First-principles data

| Crystal | Space group | Case | Method | Remark | Result | lab value |
|---|---|---|---|---|---|---|
| rhombohedral CdPbSe2 | R-3m, rhombohedral | keeping the MgPbSe2 lattice | DFT-PBEsol | - | computed E_g^dir 0.738 eV | - |
| Pb3GeSi2N8 | Pm | on the lattice of Sn3GeSi2N8 | DFT-PBEsol | - | DOS near E_F (about ±0.4 eV) 0.031 states/eV per atom | - |
| SnSi7C8 | P3m1 | - | DFT-PBEsol | - | lowest zone-center optical phonon frequency (negative if imaginary) 76.50 cm⁻¹; one-third of the trace of the high-frequency dielectric tensor 7.539; static refractive index n(0) averaged over directions 2.746; signed birefringence (n_ε − n_ω) 0.089 | - |
| ZrSi | Cmmm | - | DFT (LDA) | - | average volume per atom 17.2 Å³ per atom | ZrSi (Cmcm): volume = 17.49 Å³/atom (diffraction) |
| orthorhombic TaNbO5 | Pmn2_1, orthorhombic | (001)-plane biaxial strain: +3%, cell clamped out of plane | DFT-PBEsol | - | computed bandgap 2.22 eV | - |
| tetragonal ordered LiTa0.5Nb0.5O3 | P4/m, tetragonal | - | DFT-PBEsol | - | average electron effective mass 0.45 mₑ | - |
| rhombohedral GeSi2C2 | R3m, rhombohedral | at a pressure of 4.5 GPa | DFT (LDA) | - | computed bandgap 0.00 eV | - |
| rhombohedral hafnium nitride chloride (HfNCl) | R-3m, rhombohedral | (0001) biaxial strain, ε = +1.5% | PBE+D3(BJ) | - | computed bandgap 2.19 eV | unstrained HfNCl (β, R-3m): band gap = 3.5 eV (indirect, approximate) |
| orthorhombic ordered InP0.5As0.5 | Pmn2_1, orthorhombic | uniaxial [100] strain of +1%, laterally clamped | DFT-PBE | - | ⟨d_NN⟩ 2.606 angstrom; shortest In–neighbor distance in the first coordination shell 2.585 angstrom; d_max from In to its first coordination shell 2.675 angstrom | - |
| tetragonal Yb2SO | P4/mmm, tetragonal | (001) biaxial strain, ε = +2% | DFT-PBE | 4f levels left out | total energy per atom referenced to zero strain 8.519 meV per atom; ⟨σ_∥⟩ (tension positive) 3.587 GPa | - |
| orthorhombic ordered Zr0.5Ti0.5Si | Cmmm, orthorhombic | - | LAK | - | average volume per atom 16.7 Å³ per atom | - |
| triclinic LiBiV4O12 | P-1, triclinic | at a pressure of 7.5 GPa | DFT-PBEsol | - | average volume per atom 10.9 Å³ per atom | - |
| YCd4AsO4 | P4/mmm | - | DFT-PBE | - | E_f -1.24 eV/atom | - |
| rhombohedral ordered Mg0.5Zn0.5S0.625Se0.375 | R3m, rhombohedral | - | PET-OMat-S (machine-learned potential) | - | average volume per atom 23.0 Å³ per atom | - |
| Pb2ZnSSe2 | I-4m2 | on the lattice of Cd2ZnSSe2 | DFT-r2SCAN | - | average electron effective mass 0.39 mₑ | - |
| monoclinic GeSiN2O | Cc, monoclinic | (100) biaxial strain, ε = +1.5% | DFT (LDA) | doubtful | orientationally averaged effective hole mass (harmonic average) 4.321 mₑ | - |
| monoclinic ordered SnS0.75Te1.25 | Pm, monoclinic | - | vdW-DF-cx | doubtful: it includes the strain energy of another functional's geometry | E_f -0.22 eV/atom | - |
| RbGeBr3 | Pm-3m | at 2 GPa | DFT-PBEsol | - | computed bandgap 0.00 eV | RbGeBr3 (perovskite) at ambient pressure: band gap = 2.74 eV |
| B1 rubidium chloride | - | (001)-plane biaxial strain: +3%, cell clamped out of plane | DFT-HSE06 | - | computed bandgap 6.05 eV | unstrained RbCl (NaCl type, Fm-3m): band gap = 8.2 eV |
| orthorhombic TiPdSi2 | Pmc2_1, orthorhombic | - | PET-OMat-S (machine-learned potential) | - | average volume per atom 15.0 Å³ per atom | - |
| orthorhombic CoNi2Cu | Cmmm, orthorhombic | - | EAM (force field) | without LO-TO splitting | highest Γ-point phonon frequency 315 cm⁻¹ | - |
| brownmillerite Sr2In2O5 | - | under uniaxial strain of +0.8% in the [100] direction | DFT-PBEsol | - | average volume per atom 15.5 Å³ per atom | unstrained Sr2In2O5 (Ima2): volume = 15.46 Å³/atom (diffraction) |
| wurtzite Si0.5Ge0.5 | - | uniaxial [1-100] strain of +2%, laterally clamped | DFT-r2SCAN | - | lowest zone-center optical phonon frequency (negative if imaginary) 76.67 cm⁻¹ | - |
| orthorhombic TaMoN2 | Imm2, orthorhombic | - | optB88-vdW | - | E_f -1.16 eV/atom | - |
| monoclinic ordered Sn0.2Ge0.8Se0.2Te0.8 | Cm, monoclinic | (100) biaxial strain, ε = -2% | r2SCAN+rVV10 | - | lattice parameter a 7.361 angstrom; lattice parameter b 4.095 angstrom; length of lattice vector c 17.88 angstrom; ρ 6.188 g cm⁻³; ⟨d_NN⟩ 2.784 angstrom; shortest Ge–neighbor distance in the first coordination shell 2.783 angstrom | - |
| AgAu3O2 | R-3m | +0.75% biaxial strain in the (0001) plane | TPSS | - | average volume per atom 17.9 Å³ per atom | - |
| orthorhombic Ba2TiSnO6 | Pmm2, orthorhombic | - | DFT-PBEsol | doubtful: it includes the strain energy of another functional's geometry | E_f -2.70 eV/atom | - |
| monoclinic ordered WS0.75Se1.25 | Cm, monoclinic | - | HSE06@PBE | - | computed bandgap 1.24 eV | - |
| Fe2Co2PdNi3 | Pmm2 | +3% shear strain between [100] and [010] | DFT-PBEsol | - | DOS near E_F (about ±0.2 eV) 0.760 states/eV per atom; spin polarization near E_F -57.24 %; largest single-site spin moment (m_max) 2.911 Bohr magnetons; total energy per atom referenced to zero strain 4.709 meV per atom; shear stress τ 4.433 GPa | - |
| orthorhombic Sn2GeC | I2_12_12_1, orthorhombic | - | DFT-PBEsol | - | lattice parameter a 5.556 angstrom; lattice parameter b 5.710 angstrom; length of lattice vector c 10.56 angstrom; ρ 6.382 g cm⁻³; ⟨d_NN⟩ 2.247 angstrom; shortest Sn–neighbor distance in the first coordination shell 2.231 angstrom | - |
| cubic palladium diselenide | - | (111) biaxial strain, ε = +1.6% | PET-MAD-S 1.6 (machine-learned potential) | - | total energy per atom referenced to zero strain 3.346 meV per atom; ⟨σ_∥⟩ (tension positive) 1.629 GPa | - |
| wurtzite BP | P63mc | - | DFT-PBE | - | E_f -0.42 eV/atom | BP (cubic, F-43m): formation enthalpy = -115.5 kJ/mol (298 K) |